crystal & symmetry & case & lab value & method & remark & result \\
\hline
AgTl$_5$ & I4/mcm, No. 140 & - & - & HSE12s & - & near-Fermi-level density of states (DOS, window half-width ≈ 0.4 eV) 0.402 states/eV per atom \\
NbS$_2$ & P6$_3$/mmc, No. 194 & using the NbSe$_2$ cell parameters & - & r2SCAN-L & - & near-Fermi-level density of states (DOS, window half-width ≈ 0.4 eV) 0.668 states/eV per atom \\
Mn3FeCoGe3 & P6322 & - & - & MS-B86bl & - & near-Fermi-level density of states (DOS, window half-width ≈ 0.4 eV) 0.629 states/eV per atom; spin polarisation near the Fermi level -46.38 %; highest spin moment of any atom 3.208 Bohr magnetons \\
MnNi$_2$In$_3$ & P4/mmm, No. 123 & - & - & HSE06 & - & near-Fermi-level density of states (DOS, window half-width ≈ 0.4 eV) 0.296 states/eV per atom; highest spin moment of any atom 4.382 Bohr magnetons \\
MgAg2TeSe4 & Imma & Imma order with 62% unlike pairs & - & WC & - & near-Fermi-level density of states (DOS, window half-width ≈ 0.4 eV) 0.427 states/eV per atom \\
NbPdSi & Pnma, No. 62 & - & - & optB86b-vdW & - & near-Fermi-level density of states (DOS, window half-width ≈ 0.4 eV) 0.571 states/eV per atom \\
Sc$_3$TeS$_2$ & P$\bar{3}$m1, No. 164 & at a pressure of 2 GPa & - & optPBE-vdW & - & near-Fermi-level density of states (DOS, window half-width ≈ 0.4 eV) 0.599 states/eV per atom \\
Mo2NbSnS8 & Amm2 & -2.4% uniaxial strain along [001] & - & HSE06+D3(BJ) & - & near-Fermi-level density of states (DOS, window half-width ≈ 0.4 eV) 0.240 states/eV per atom; energy relative to the unstrained structure 4.480 meV per atom; uniaxial stress (+ tensile, − compressive) -3.336 GPa \\
Y3Sc2SiTe5 & C2/m & - & - & N12 & - & near-Fermi-level density of states (DOS, window half-width ≈ 0.4 eV) 0.319 states/eV per atom \\
MnFeCo$_4$Ga$_2$ & R3m, No. 160 & R3m configuration, 50% heteroatomic pairs & - & PBEsol & - & near-Fermi-level density of states (DOS, window half-width ≈ 0.4 eV) 0.579 states/eV per atom; spin polarisation near the Fermi level 24.19 %; highest spin moment of any atom 2.739 Bohr magnetons; energy per atom referenced to the R$\bar{3}$m-ordered phase with 100% unlike pairs 50.20 meV per atom \\
Ni3PtAg5 & Imm2 & spins alternating (100) planes & - & BEEF-vdW & doubtful: a label or description may not fit the structure that was computed & near-Fermi-level density of states (DOS, window half-width ≈ 0.4 eV) 0.966 states/eV per atom; highest spin moment of any atom 0.393 Bohr magnetons \\
Ag$_2$BiSbSe$_4$ & Cmme, No. 67 & - & - & HSE06 & - & near-Fermi-level density of states (DOS, window half-width ≈ 0.4 eV) 0.083 states/eV per atom \\
NbCo$_5$ & Cmmm, No. 65 & AFM stacking of FM (100) layers & - & MS-PBEl & - & near-Fermi-level density of states (DOS, window half-width ≈ 0.4 eV) 1.064 states/eV per atom; highest spin moment of any atom 1.050 Bohr magnetons \\
In$_4$GaAlN$_3$As$_3$ & Cm, No. 8 & at a pressure of 15 GPa & - & PBEsol & doubtful: the average over energy may be far from the value at the Fermi level itself, and can even change the other way & near-Fermi-level density of states (DOS, window half-width ≈ 0.4 eV) 0.235 states/eV per atom \\
Y$_4$Si$_5$Ge$_3$ & C2, No. 5 & using the Y$_4$Sn$_3$Si$_5$ cell parameters & - & LDA & - & near-Fermi-level density of states (DOS, window half-width ≈ 0.4 eV) 0.435 states/eV per atom \\
Ni4Cu5Sn3 & P3m1 & +1% biaxial strain in the (11-20) plane, other dimensions held & - & HSE06 & - & near-Fermi-level density of states (DOS, window half-width ≈ 0.4 eV) 0.332 states/eV per atom; energy relative to the unstrained structure 2.617 meV per atom; average in-plane normal stress (+ tensile, − compressive) 3.027 GPa \\
Fe2OTeCl2 & Pmmn & at 1 GPa & - & rVV10 & - & near-Fermi-level density of states (DOS, window half-width ≈ 0.4 eV) 0.755 states/eV per atom; spin polarisation near the Fermi level -42.17 %; highest spin moment of any atom 3.041 Bohr magnetons \\
Zr$_5$NbC$_5$ & C2/m, No. 12 & - & - & PBEsol & - & near-Fermi-level density of states (DOS, window half-width ≈ 0.4 eV) 0.333 states/eV per atom; Voigt–Reuss–Hill shear modulus 148.0 GPa; Young's modulus (Voigt–Reuss–Hill average) 362.2 GPa; Hill-averaged Poisson ratio 0.224; longitudinal sound speed in the polycrystalline material 7.805 km s⁻¹; v$_t$ (polycrystal) 4.656 km s⁻¹ \\
CaMn$_2$P$_2$ & I4/mmm, No. 139 & AFM stacking of FM (100) layers & CaMn2P2 (P-3m1): ordered moment = 4.2 μB (for Mn, give or take 0.5, at a low temperature, by neutron diffraction, on a single crystal) & r²SCAN & - & near-Fermi-level density of states (DOS, window half-width ≈ 0.4 eV) 0.609 states/eV per atom; highest spin moment of any atom 2.614 Bohr magnetons \\
Ag$_2$SnGeSi$_2$P$_6$ & P1, No. 1 & P1 configuration, 43% heteroatomic pairs & - & PBEsol & - & near-Fermi-level density of states (DOS, window half-width ≈ 0.4 eV) 0.146 states/eV per atom; energy per atom referenced to the P1-ordered phase with 71% unlike pairs -1.705 meV per atom \\
VPdPt & Pmmm, No. 47 & - & - & PBEsol & - & near-Fermi-level density of states (DOS, window half-width ≈ 0.4 eV) 0.768 states/eV per atom \\
Y$_3$Sc$_3$AsTe$_5$ & Cm, No. 8 & - & - & r2SCAN+rVV10 & - & near-Fermi-level density of states (DOS, window half-width ≈ 0.4 eV) 0.488 states/eV per atom \\
Cu9Hg2Ge & P4/mmm & on the lattice of Cu9Zn2Ge & - & WC & - & near-Fermi-level density of states (DOS, window half-width ≈ 0.4 eV) 0.237 states/eV per atom \\
Ga$_4$SnSb$_2$Te & Cm, No. 8 & - & - & mBEEF & - & near-Fermi-level density of states (DOS, window half-width ≈ 0.4 eV) 0.089 states/eV per atom \\